First-principles data

SbTe2Se6 (C2/m) | r2SCAN+rVV10 | crystal density 5.74 g/cc | atomisation energy per atom 2.72 eV atom⁻¹ | DOS(EF) 0.29 per eV per atom
InMgHo (P-62m) | r2SCAN+rVV10 | bulk modulus K 62 GPa
Co4Fe5 (I4/mmm) | DFT-r2SCAN | largest site-resolved magnetic moment 3.09 μ_B | magnetisation μ0M 2.48 T | unsigned degree of spin polarisation at EF 20 % | energy gain of the FM state over the most stable alternative spin configuration 101 meV per magnetic atom
Sn2GeSi (I-42d), (100) surface | DFT-r2SCAN | surface energy γ 0.9 J/m²
copper aluminum telluride (I-42d), temperature: 300 | DFT-PBEsol | κL in the highest-conductivity direction (BTE, PBEsol, 300 K) 11.77 W/(m·K) | average κL at room temperature without isotope scattering (PBEsol, phonon BTE) 11.99 W/(m·K) | PBEsol-BTE ratio of four-phonon to total scattering for heat-transporting modes at room temperature 18.7 % | phonon mean free path at 50% cumulative lattice thermal conductivity at room temperature (BTE, PBEsol) 266.4 nm | a-axis lattice thermal conductivity at room temperature (BTE, PBEsol) 11.77 W/(m·K) | b-axis lattice thermal conductivity κ_lat at room temperature (PBEsol, phonon BTE) 11.77 W/(m·K); vs expt.: thermal conductivity = 3.2 W/(m K) (chalcopyrite)
SrNi4O8 (R-3m), start: HSE06 | spin-polarised G0W0 from HSE06 | HSE06+G0W0 offset of the lowest empty d level above the conduction band minimum 0.00 eV
ordered Mg0.2Hg0.8Se (I-4), temperature: 300 | Boltzmann equation in r2SCAN+rVV10 | mean ratio of phonon line width to phonon frequency at room temperature (DFT-BTE, r2SCAN) 14.26 %
GdKO2 (R-3m) | DFT-r2SCAN | crystal density 5.70 g/cc | energy above the convex hull of competing phases -153 meV/atom | atomisation energy per atom 5.56 eV atom⁻¹; vs expt.: density = 5.65 g/cm³ (α-NaFeO2 type, powder, directly measured, not X-ray density)
Ru2ZrSc (Fm-3m) | DFT-r2SCAN | shear elastic modulus 83 GPa | E-modulus 215 GPa
Cu3SiTe4 (I-42m) | DFT-r2SCAN | formation energy -0.1 eV atom⁻¹
cubic double perovskite strontium aluminum niobate | DFT-r2SCAN | crystal density 5.50 g/cc | energy above the convex hull of competing phases -47 meV/atom | atomisation energy per atom 6.36 eV atom⁻¹
SnSi2S6 (C2/c) | DFT-HSE06 | calculated energy gap 2.7 eV
Zn5TeSe4 (I-4m2) | Boltzmann equation in r2SCAN | relative coherence contribution to the lattice thermal conductivity at room temperature (BTE, r2SCAN) 1.48 % | max-to-min anisotropy ratio of the phonon thermal conductivity at room temperature from r²SCAN BTE calculations 1.50 | r2SCAN phonon thermal conductivity κph in the direction of poorest heat conduction at room temperature 8.60 W/(m·K) | mean ratio of phonon line width to phonon frequency at room temperature (DFT-BTE, r2SCAN) 0.99 % | orientation-averaged phonon thermal conductivity at room temperature from r²SCAN Boltzmann transport calculations 11.47 W/(m·K)
NiW2B2 (Immm) | DFT-r2SCAN | crystal density 14.54 g/cc | energy above the convex hull of competing phases -36 meV/atom | atomisation energy per atom 7.05 eV atom⁻¹ | DOS(EF) 0.29 per eV per atom
Au3Ba2Si (Fmmm) | the Boltzmann equation for a metal (on r2SCAN's electron-phonon coupling, with PBEsol's spin-orbit correction) | electronic mean free path ℓ at room temperature from r²SCAN, with any spin–orbit coupling correction included 4.1 nm | intrinsic (phonon-limited) resistivity ρ at room temperature 94.51 micro-ohm cm | electrical resistivity of a square nanowire 8 nm wide at room temperature (r2SCAN, with any SOC correction) 69.9 micro-ohm cm | Drude relaxation time at room temperature (r2SCAN, with any spin-orbit correction) 8.8 fs | ratio of worst-direction to best-direction resistivity in r2SCAN, after any SOC correction 13.28 | ρph(300 K) along the best-conducting direction (r2SCAN, SOC-corrected where applicable) 53.37 micro-ohm cm
Sc4BSe3 (01-15) surface (R-3m) | DFT-r2SCAN | surface energy γ 0.6 J/m²
Ga11S16 (P-4m2) | DFT-r2SCAN | magnetic moment per atom 0.0 μB per atom
Fe4Mn2BaO11 (Cc) | r2SCAN+U | crystal density 5.47 g/cc | energy above the convex hull of competing phases -15 meV/atom
Ho5SiSe5 (101) surface (C2/m) | DFT-r2SCAN | surface energy γ 0.7 J/m²
TaCu3Te3S (R3m) | HSE06+D3 | magnetic moment per atom 0.0 μB per atom
ordered BeGeAs0.5P1.5 (C2) | DFT-HSE06 | calculated energy gap 1.5 eV
ordered TaGa1.5Al1.5 (P-4m2) | the bands' velocities (r2SCAN, with PBEsol's spin-orbit correction) | plasma energy ħω_p calculated with r2SCAN, including any SOC shift 1.65 eV
Cu3Se2 (P-421m) | DFT-r2SCAN | volume per atom 17 Å3/atom; vs expt.: volume = 17.54 Å³/atom (diffraction)
NiTeO4 (11-1) surface (P21/c) | r2SCAN+U | ionization potential (IP) 7.6 eV
GdLaO2 (R-3m) | r2SCAN, with independent particles | extinction coefficient k of the film at 193 nm 0.64 | 193 nm refractive index (RI) of the film 2.06 | thickness giving an optical density (OD) of 3 at a wavelength of 193 nm 163 nm
LaPoF (P63/mmc) | DFT-r2SCAN | volume per atom 25 Å3/atom
CdFe2(AsO4)2(OH)2 (P21/c) | r2SCAN+U | formation energy -1.5 eV atom⁻¹
silver gallium ditelluride (I-42d) | r2SCANh (remark: without LO-TO splitting) | top zone-centre optical mode 205 1/cm
ZnSr2SbP (Cmc21) | DFT-r2SCAN | r2SCAN electronic dielectric constant 8.62
MAX-phase InZr2N | r2SCAN, for the best-conducting or the mean polarisation (remark: above a zero of ε1 at 0.67 eV that is too damped to count) | energy ħω_pl of the lowest plasma resonance (highest-conductivity or mean polarisation) 14.50 eV
Y6CN2 (40-1) surface (C2/m) | r2SCAN+rVV10 | surface energy γ 1.3 J/m²
lithium niobite (LiNbO2), (0001)-oriented surface | DFT-r2SCAN (remark: may be polar) | surface energy γ 2.3 J/m²